r2SCAN meta-GGA run on BiIrS (space group P2_1/c, #14) finished: field gradient Vzz (Ir) = -6.56 ×10²¹ V/m², field gradient's asymmetry (Ir) = 0.65
r2SCAN meta-GGA run on CsRb3Hg2Sn2 (space group Pm, #6) finished: quadrupole coupling size (Hg) = 567 MHz, highest NQR line (Hg) = 289 MHz
r²SCAN+U run on MgCoP4O12 (space group C2/c, #15), T = 600 K finished: lattice thermal conductivity = 1.7 W/(m K), isotopically pure lattice thermal conductivity = 1.7 W/(m K), lattice thermal diffusivity = 0.56 mm²/s, heat capacity weighted anharmonic linewidth percent of frequency = 3.9
r²SCAN+rVV10 shifted to the HSE06 gap run on Rb2CeScSe4 (space group P2/m) finished: refractive index at 589 nm (perpendicular to the ab plane) = 2.13, refractive index at 589 nm (along b) = 2.27, refractive index at 589 nm (along a) = 2.28
r²SCAN+U run on Mn2FeWO6 (space group P1, #1) finished: rms displacement along one axis at 298 K (Mn) = 0.089 Å, rms displacement along one axis at 298 K (Fe) = 0.079 Å, rms displacement along one axis at 298 K (W) = 0.064 Å, rms displacement along one axis at 298 K (O) = 0.086 Å
r²SCAN + SOC run on FeVSe4 (space group Cm, #8) finished: magnetic anisotropy constant = 0.17 MJ/m³, magnetic anisotropy energy = 0.062 meV per magnetic atom
r²SCAN0 run on disodium hexatitanate (Na2Ti6O13) (space group C2/m, #12) finished: formation energy = -3.2 eV/atom; vs experiment: formation enthalpy = -6320 kJ/mol (powder, 298.15 K, hydrofluoric acid solution calorimetry)
r2SCAN meta-GGA run on Pt3CuB (space group R-3m, #166) finished: field gradient Vzz (B) = -0.36 ×10²¹ V/m², quadrupole coupling size (B) = 0.351 MHz, highest NQR line (B) = 0.175 MHz
r2SCAN meta-GGA run on Sc2Ti2GeSi (space group P4mm, #99), V(Sc)^0, lattice site 1a (0 0 0), μ_Sc at the Sc-rich limit finished: unrelaxed formation energy = 3.75 eV
r2SCAN meta-GGA run on AgHg2PO4 (space group Pbam, #55) finished: field gradient Vzz (Hg) = -31.6 ×10²¹ V/m², field gradient's asymmetry (Hg) = 0.12, quadrupole coupling size (Hg) = 296 MHz, highest NQR line (Hg) = 148 MHz
r²SCAN + SOC run on Mn5Sb (space group Cmmm, #65) finished: magnetic anisotropy constant = 0.22 MJ/m³, magnetic anisotropy energy = 0.025 meV per magnetic atom, magnetic anisotropy field = 1.4 T, magnetic hardness parameter = 1.33, bound on the energy product = 30 kJ/m³
G0W0@HSE06 run on cubic pyrochlore silver metaantimonate, geometry: r2SCAN finished: theoretical band gap = 3.2 eV; vs experiment: band gap = 2.3 eV (powder, spectroscopic ellipsometry)
r2SCAN meta-GGA run on BaPt(PO4)2 (space group C2/m), at 300 K finished: median lifetime (heat carriers along the best direction) = 2.2 ps
HSE06 + SOC run on WAl5 (space group P6_322, #182) finished: undoped Seebeck coefficient (a, 600 K) = 2 μV/K, undoped Seebeck coefficient (c, 900 K) = -8 μV/K
r²SCAN+rVV10 run on Rb3Sr2NpTe6 (space group C2/m, #12) finished: mean Bader charge (Rb) = 0.78 e, mean Bader charge (Sr) = 1.47 e, mean Bader charge (Np) = 1.70 e, mean Bader charge (Te) = -1.17 e
r²SCAN+U+rVV10 run on Fr2CoCl5 (space group I4mm) finished: volume = 34 Å³/atom
r²SCAN with HSE06 band edges run on CdPtGeO5 (space group C2/c, #15), Sb(Ge), chemical potentials set by the host's decomposition products (remark: further charges may be stable) finished: formation energy with Fermi level at valence band top (charge +1) = 1.26 eV
r²SCAN+rVV10 run on RbAu2SbSe4 (space group I222, #23) finished: quadrupole coupling size (Au) = 559 MHz, highest NQR line (Au) = 282 MHz
HSE06 hybrid DFT run on Ga2GeTe (space group I-42d, #122), V(Ga) finished: transition level above valence band (+1/-1) = 0.15 eV, transition level below conduction band (+1/-1) = 0.98 eV, transition level above valence band (-1/-2) = 0.72 eV, transition level below conduction band (-1/-2) = 0.41 eV, transition level above valence band (-2/-3) = 0.95 eV, transition level below conduction band (-2/-3) = 0.19 eV
r²SCAN + SOC run on NbFeNiRh (space group Pmmm, #47) finished: magnetic anisotropy constant = 0.24 MJ/m³, magnetic anisotropy energy = 0.079 meV per magnetic atom, magnetic anisotropy field = 1.5 T, magnetic hardness parameter = 1.36, bound on the energy product = 32 kJ/m³
r²SCAN+rVV10 run on BaSr2Ga2 (space group Cmc2_1, #36) finished: states at Fermi level = 0.55 per eV per atom, unenhanced Sommerfeld coefficient = 6.50 mJ/(mol K²)
r²SCAN+rVV10 shifted to the HSE06 gap run on CsI2 (space group C2/m, #12) finished: refractive index at 589 nm = 2.99
r2SCAN meta-GGA run on MgBeSe2 (space group I-42d, #122) finished: hole polaron mass = 1.1 m_e
GW (G0W0@r²SCAN) run on Cu2In2TeS3 (space group C2, #5) finished: theoretical least direct gap = 0.90 eV, theoretical band gap with spin-orbit coupling = 0.89 eV, theoretical least direct gap with spin-orbit coupling = 0.89 eV
r2SCAN meta-GGA run on Ta6Nb5 (space group C2/m, #12) finished: colour CIELAB (b*) = -4, colour CIELAB (C*) = 5
r²SCAN + SOC run on Hf3Co7Ni2 (space group R-3m, #166) finished: magnetic anisotropy constant = 0.11 MJ/m³, magnetic anisotropy energy = 0.015 meV per magnetic atom, magnetic anisotropy field = 0.41 T, magnetic hardness parameter = 0.56, bound on the energy product = 85 kJ/m³
r²SCAN + SOC run on RhPt3 (space group P4/mmm, #123) finished: magnetic anisotropy constant = 6.31 MJ/m³, magnetic anisotropy energy = 2.4 meV per magnetic atom, magnetic anisotropy field = 37 T, magnetic hardness parameter = 6.62, bound on the energy product = 36 kJ/m³
r2SCAN meta-GGA run on Mn3Rh3Pt2 (space group Cmmm, #65) finished: field gradient Vzz (Pt) = 10.3 ×10²¹ V/m², field gradient's asymmetry (Pt) = 0.21
r²SCAN+rVV10 with HSE06 band edges run on cubic MgPd (110)/orthorhombic Bi2SiO5 (110) contact (remark: this method failed a lab check: a barrier's change between two metals on one substrate) finished: electron barrier = 0.09 eV
r²SCAN with HSE06 band edges run on silver metagermanate (Ag2GeO3) (space group P2_12_12_1, #19), Sb(Ge) finished: transition level above valence band (+1/0) = 1.23 eV, transition level below conduction band (+1/0) = 0.08 eV
r²SCAN+rVV10 run on rhombohedral LaSb5O12 (10-14) grown on rhombohedral MgTiO3 (10-14) finished: interface dipole = 1.23 eV
r²SCAN+rVV10 run on C6H4HgN4S2 (space group C2/c, #15) finished: field gradient Vzz (Hg) = -25.3 ×10²¹ V/m², field gradient's asymmetry (Hg) = 0.40, quadrupole coupling size (Hg) = 237 MHz, highest NQR line (Hg) = 122 MHz